formula & symmetry & case & experiment & functional & remark & result \\
\hline
rubidium hydroxide & Cmcm & +2% biaxial (001) strain at constant perpendicular cell length & - & DFT-PBE & - & lowest q = 0 optical phonon frequency ν$_{opt}$ (minus sign if imaginary) -72.86 cm^-1 \\
GaAlN$_2$ & P3m1 & P3m1 ordering, 17% unlike pairs & - & HSE06@PBE & - & calculated bandgap energy 3.9 eV \\
Sn$_2$ZnCd$_3$SSe$_5$ & P3m1 & - & - & RPBE & - & reciprocal of the direction-averaged inverse hole effective mass 1.101 m₀ \\
KNi2Se2 & I4/mmm & - & volume 20.49 Å³/atom (diffraction) & AM05 & - & volume per atom 20 Å3/atom \\
CaLaNiO4 & Cmcm & - & - & PBE+U & - & magnetic moment per atom 0.1 μ_B/atom \\
InAlP2 & Pmc21 & - & - & PET-OMAD-S+D3(BJ) (machine-learned potential) & - & formation energy from the elements -0.3 eV atom⁻¹ \\
SnSi$_{11}$ & P$\bar{4}$m2 & biaxial ε$_∥$ = +3%, (001) plane & - & DFT-PBEsol & - & energy difference ΔE with respect to the unstrained lattice 17.06 meV per atom; average in-plane normal stress (+ tensile, − compressive) 4.127 GPa \\
Y$_2$SnTiO$_6$ & R32 & - & - & PW91 & - & volume per atom 15 Å3/atom \\
fluorite-type PtAl2 & Fm-3m & - & - & PET-OMAD-S (machine-learned potential) & - & lowest q = 0 optical phonon frequency ν$_{opt}$ (minus sign if imaginary) 239.5 cm^-1 \\
GePb$_2$ & P$\bar{3}$m1 & - & - & DFT-PBEsol & doubtful: it includes the strain energy of another functional's geometry & formation energy from the elements 0.3 eV atom⁻¹ \\
Sr$_2$TiFeO$_6$ & Fm$\bar{3}$m & keeping the Sr$_2$RuFeO$_6$ lattice & - & hybrid DFT (HSE06) & - & maximum local spin moment 3.632 Bohr magnetons \\
In$_2$PAs & P$\bar{4}$m2 & - & - & TPSS & - & volume per atom 28 Å3/atom \\
TaTiSi$_2$ & Cmmm & - & - & DFT (r2SCAN) & - & average DOS within approximately ±0.2 eV of the Fermi level 0.473 states/eV per atom \\
Sn$_8$S$_7$Se & P2/m & - & - & DFT (r2SCAN) & - & Sn-site bond length averaged over the 6 nearest neighbours 2.917 Å \\
Ga7N2P5 & R3m & +1.5% biaxial strain in the (0001) plane & - & PET-OMat-S (machine-learned potential) & - & energy difference ΔE with respect to the unstrained lattice 4.578 meV per atom; average in-plane normal stress (+ tensile, − compressive) 2.636 GPa \\
YInGa$_2$O$_6$ & Cm & - & - & DFT-PBE & - & Y-site bond length averaged over the 6 nearest neighbours 2.290 Å \\
rock-salt HgO & Fm-3m & - & HgO (Imm2): volume 16.13 Å³/atom (diffraction) & revPBE & - & volume per atom 15 Å3/atom \\
TiPBr & P$\bar{6}$m2 & biaxial ε$_∥$ = +0.75%, (0001) plane & - & rVV10 & - & volume per atom 24 Å3/atom \\
GeSi2C2 & R3m & - & - & r2SCAN+rVV10 & - & average DOS within approximately ±0.2 eV of the Fermi level 0.209 states/eV per atom \\
cubic perovskite cesium calcium chloride & Pm$\bar{3}$m & biaxial ε$_∥$ = -3%, (110) plane & - & DFT (LDA) & - & lowest q = 0 optical phonon frequency ν$_{opt}$ (minus sign if imaginary) 31.20 cm^-1 \\
B$_3$AlP$_3$As & P3m1 & - & - & DFT (LDA) & - & calculated bandgap energy 0.0 eV \\
4H-Ag & P63/mmc & - & - & DFT (r2SCAN) & - & average DOS within approximately ±0.2 eV of the Fermi level 0.260 states/eV per atom; average electron speed at the Fermi level 14.27 10⁵ m/s \\
FeCd13 & C2/m & - & - & DFT-PBEsol & - & theoretical density 9.025 g cm⁻³; nearest-neighbor distance averaged over all atoms 2.857 Å; length of lattice vector a 11.77 Å; lattice parameter b 8.488 Å; lattice constant c 5.701 Å; ∠(a, c) of the conventional cell 101.4 ° \\
YInGaN$_3$ & C2/m & at 6 GPa & - & HSE06@PBE & - & calculated minimum vertical band gap 2.087 eV \\
trigonal Te & P3221 & +1.2% uniaxial strain along [0001] & unstrained Te (P3221): volume 33.77 Å³/atom (diffraction) & PET-MAD-S 1.6 (machine-learned potential) & - & volume per atom 36 Å3/atom \\
WPtSi & Pnma & - & - & MACE-MPA-0 (machine-learned potential) & doubtful: it relaxed to a cell whose proportions differ from the given one's by over 8% & volume per atom 14 Å3/atom \\
TaWC & C2/m & biaxial ε$_∥$ = -2.4%, (001) plane & - & MACE-MPA-0 (machine-learned potential) & - & volume per atom 13 Å3/atom \\
D022 tantalum trialuminide & - & -1% uniaxial deformation along [110] & - & DFT (r2SCAN) & - & average DOS within approximately ±0.2 eV of the Fermi level 0.133 states/eV per atom; energy difference ΔE with respect to the unstrained lattice 1.610 meV per atom; stress along the uniaxial loading direction (positive for tension) -3.350 GPa \\
La$_2$Cl$_3$Br$_3$ & Pm & +1.8% shear deformation between [010] and [001] & - & PBE0 & - & calculated minimum vertical band gap 5.722 eV \\
FeCoAgPb & F$\bar{4}$3m & keeping the FeCoCuPb lattice & - & WC & - & average electron speed at the Fermi level 4.285 10⁵ m/s; maximum local spin moment 2.926 Bohr magnetons \\
LaAg2 & Imma & +2% biaxial strain in the (010) plane & - & DFT (r2SCAN) & - & volume per atom 25 Å3/atom \\
Ga3AlN4 & P3m1 & - & - & SevenNet-0+D3(BJ) (machine-learned potential) & - & lowest q = 0 optical phonon frequency ν$_{opt}$ (minus sign if imaginary) 102.6 cm^-1 \\